DFT results

[PBE] monoclinic ZrHfO₄ [Pc]: shortest distance from Zr to its first shell of neighbours = 2.049 Å, longest distance from Zr to its first shell of neighbours = 2.294 Å
[optB88-vdW] PbSnI4 [R-3m]: volume = 43.8 Å³ per atom
[LDA] rhombohedral Ga₂YLaO₆ [R32], at a pressure of 15 GPa: theoretical smallest direct gap = 4.166 eV
[rev-vdW-DF2] NbW2MoS5Te3 [Pm]: volume = 20.9 Å³ per atom
[LDA] rhombohedral Ga₃InO₆ [R3], under biaxial strain of +3% in the (0001) plane: hole mass (harmonic mean over directions) = 1.868 m_e, energy relative to the unstrained cell = 23.57 meV/atom, mean in-plane stress, positive in tension = 12.32 GPa
[HSE06@PBE] alpha-In₂CdSe₄: theoretical band gap = 1.70 eV [measured: band gap 1.55 eV (photocurrent spectral response in a photoelectrochemical cell)]
[PET-OMat-S (machine-learned potential)] akimotoite (MgSiO3) [R-3], +2% uniaxial strain along [0001], other dimensions held: lowest optical phonon at the zone centre (negative if imaginary) = 248.5 cm⁻¹
[r²SCAN] rhombohedral Cu₃Mn₃O₈ [R3̄m]: net moment = 0.75 μB per atom
[HSE06+D3(BJ)] monoclinic Zn₃Mg₅S₄Se₄ [Cm]: theoretical band gap = 3.04 eV
[LDA] trigonal Ge₃Si [P3m1], -1.5% uniaxial deformation along [0001]: lowest optical phonon at the zone centre (negative if imaginary) = 53.20 cm⁻¹
[PBEsol] cubic PdPtSi [F4̄3m]: lowest optical phonon at the zone centre (negative if imaginary) = 182.6 cm⁻¹
[PBEsol] alpha-quartz SiO₂ [P3₂21], +0.75% uniaxial deformation along [0001]: static permittivity = 4.6 [measured: unstrained SiO2 (quartz, P3121): static permittivity 4.6 (at 1 kHz)]
[PBE] trigonal Al₃AsSb₂ [P3m1], -3% uniaxial deformation along [112̄0]: volume = 27.5 Å³ per atom
[PBEsol] NaZnP [P4/nmm], +1.5% uniaxial strain along [001] (remark: doubtful): static permittivity = 17.7
[r²SCAN] AlGaB2N4 [Amm2]: volume = 8.2 Å³ per atom
[vdW-DF-cx] delta2-MoN, +2% uniaxial deformation along [112̄0]: density of states within about 0.2 eV of the Fermi level = 0.472 states/eV per atom, mean Fermi velocity = 6.844 10⁵ m/s